Simulation summary

PdSb₃Zr₂ (P4̄m2, no. 115)
functional: MS-B86bl
atomic volume: 22.2 Å³ per atom

IrNiSi₄ (R3̄m, no. 166)
functional: PET-OMAD-S (machine-learned potential)
atomic volume: 14.2 Å³ per atom

Mg₂Ni₃Si Laves phase
functional: SevenNet-l3i5 (machine-learned potential)
atomic volume: 13.2 Å³ per atom

B2 YZn (Pm-3m), at 0.5 GPa
functional: PBEsol
atomic volume: 21.6 Å³ per atom
expt.: YZn (Pm-3m) at ambient pressure: volume 22.56 Å³/atom (diffraction)

TaRu3 (Pm-3m)
functional: LDA
atomic volume: 14.1 Å³ per atom

Cd5S2Se3 (R3m), +1% biaxial strain in the (0001) plane
functional: Stillinger-Weber (force field)
atomic volume: 26.9 Å³ per atom

AuCl₆Zr (P1̄, no. 2)
functional: HSE06+D3(BJ)
atomic volume: 24.6 Å³ per atom

ordered In₀.₈Ga₀.₂As₀.₂Sb₀.₈ (Imm2, no. 44)
functional: PET-OMat-S (machine-learned potential)
atomic volume: 33.8 Å³ per atom

Li2GeSe2Te (Imm2)
functional: PBEsol
atomic volume: 25.2 Å³ per atom

Ti3MoWAl (I4/mmm)
functional: EAM (force field)
remark: doubtful: it relaxed to a cell whose proportions differ from the given one's by over 8%
atomic volume: 16.9 Å³ per atom

Li₂Zn (Cmcm, no. 63)
functional: PBEsol
atomic volume: 15.1 Å³ per atom

Ba₂NbO₆Zr (Fm3̄m, no. 225), 4 GPa
functional: optB88-vdW
atomic volume: 14.1 Å³ per atom